Calculated properties

According to GGA-PBE, Ca2FeVO6 in P4/mmm has a density of states within about 0.2 eV of the Fermi energy of 0.275 states/eV per atom, a spin polarization near the Fermi level of -36.51 % and a maximum spin magnetic moment on a single atom of 2.639 μB.
At the r²SCAN level, 1T-platinum(IV) selenide (-3% biaxial strain in the (0001) plane) shows a density of states within about 0.2 eV of the Fermi energy of 0.179 states/eV per atom.
According to GGA-PBE, Cr2CN in P4/mmm (remark: not the ground state) has a density of states within about 0.2 eV of the Fermi energy of 0.733 states/eV per atom, a mean carrier speed at the Fermi energy of 2.479 10⁵ m/s, a spin polarization near the Fermi level of 36.02 %, a Voigt–Reuss–Hill shear modulus of 129.9 GPa, an aggregate Young's modulus Y (VRH) of 330.6 GPa and an elastic tensor component C11 of 440.1 GPa.
According to WC, TiVMnFe in P4mm (at 2.5 GPa) (remark: doubtful: the average over energy may be far from the value at the Fermi level itself, and can even change the other way) has a density of states within about 0.2 eV of the Fermi energy of 0.283 states/eV per atom.
According to GFN1-xTB (tight binding), ordered Si0.5Ge0.4Sn0.1 in R3m (at 4 GPa) has a density of states within about 0.2 eV of the Fermi energy of 0.088 states/eV per atom.
According to GGA-PBEsol, Sn2Si2CGe3 in Amm2 has a density of states within about 0.2 eV of the Fermi energy of 0.202 states/eV per atom.
At the GGA-PBEsol level, ordered W0.25Mo0.75 in C2/m (-1.5% biaxial strain in the (010) plane, other dimensions held) shows a density of states within about 0.2 eV of the Fermi energy of 0.558 states/eV per atom, an E_strain of 15.78 meV atom⁻¹ and a ⟨σ∥⟩ (tension positive) of -10.81 GPa.
At the LDA level, molybdenum (Mo) in Im-3m (+1.2% uniaxial strain along [111]) shows a density of states within about 0.2 eV of the Fermi energy of 0.622 states/eV per atom, a mean carrier speed at the Fermi energy of 8.188 10⁵ m/s, an E_strain of 1.755 meV atom⁻¹ and a tension-positive uniaxial stress of 3.135 GPa.
At the WC level, KLaSn2Se6 in P4/mmm shows a density of states within about 0.2 eV of the Fermi energy of 0.287 states/eV per atom.
According to GGA-PBE, MgBa6Sc in P-6m2 has a density of states within about 0.2 eV of the Fermi energy of 1.999 states/eV per atom.
At the WC level, In2GaAs2Sb in P-3m1 (-1.6% biaxial strain in the (0001) plane) shows a density of states within about 0.2 eV of the Fermi energy of 0.474 states/eV per atom.
According to revPBE, NaCl-type yttrium monoantimonide has a density of states within about 0.2 eV of the Fermi energy of 0.141 states/eV per atom.
At the GGA-PBE level, Pt6InP in P4/mmm shows a density of states within about 0.2 eV of the Fermi energy of 0.728 states/eV per atom.
According to GGA-PBE, Pb2LaBiO6 in P4/mmm has a density of states within about 0.2 eV of the Fermi energy of 0.247 states/eV per atom.
At the optB88-vdW level, VNiTa2Si2 in Amm2 (at 6 GPa) shows a density of states within about 0.2 eV of the Fermi energy of 0.635 states/eV per atom.
According to GGA-PBEsol, BaCaV2O6 in P4/mmm has a density of states within about 0.2 eV of the Fermi energy of 0.324 states/eV per atom and a spin polarization near the Fermi level of 9.06 %.
At the r2SCAN+rVV10 level, In2BiF in P4/nmm (-2.4% biaxial strain in the (001) plane) shows a density of states within about 0.2 eV of the Fermi energy of 0.242 states/eV per atom.
According to GGA-PBEsol, ScCrGe2 in Cmcm (on the lattice of YCrGe2) has a density of states within about 0.2 eV of the Fermi energy of 0.679 states/eV per atom, a spin polarization near the Fermi level of 0.80 % and a maximum spin magnetic moment on a single atom of 2.070 μB.
According to GGA-PBEsol, ordered Si0.5Ge0.5 in P63/mmc has a density of states within about 0.2 eV of the Fermi energy of 0.364 states/eV per atom, a Voigt–Reuss–Hill shear modulus of 27.72 GPa, an aggregate Young's modulus Y (VRH) of 74.75 GPa and an energy relative to the Imm2 phase of 253.3 meV atom⁻¹.
According to GGA-PBEsol, beta-tin-type indium(III) antimonide in I-4m2 (+0.5% biaxial strain in the (001) plane) has a density of states within about 0.2 eV of the Fermi energy of 0.408 states/eV per atom, a mean carrier speed at the Fermi energy of 12.11 10⁵ m/s, an E_strain of 0.509 meV atom⁻¹ and a ⟨σ∥⟩ (tension positive) of 0.535 GPa.
According to GGA-PBEsol, CoPd in P4/mmm (+2% biaxial strain in the (001) plane, other dimensions held) has a density of states within about 0.2 eV of the Fermi energy of 1.350 states/eV per atom, a mean carrier speed at the Fermi energy of 3.035 10⁵ m/s, a spin polarization near the Fermi level of -79.03 %, a maximum spin magnetic moment on a single atom of 1.934 μB, an E_strain of 14.14 meV atom⁻¹ and a ⟨σ∥⟩ (tension positive) of 8.420 GPa. Measurements on unstrained Co0.5Pd0.5 (alloy, Fm-3m) find an ordered moment of 1.97 μB (for Co, magnetic diffuse neutron scattering).
According to SCAN, AuNiSn2 in P-6m2 has a density of states within about 0.2 eV of the Fermi energy of 0.363 states/eV per atom.
According to optB88-vdW, Pt2TaSi in Pmc21 (+1.5% uniaxial strain along [001]) has a density of states within about 0.2 eV of the Fermi energy of 0.518 states/eV per atom.
At the GGA-PBEsol level, Zr4WC5 in R-3m (+1% biaxial strain in the (0001) plane) shows a density of states within about 0.2 eV of the Fermi energy of 0.245 states/eV per atom, an E_strain of 3.824 meV atom⁻¹ and a ⟨σ∥⟩ (tension positive) of 5.088 GPa.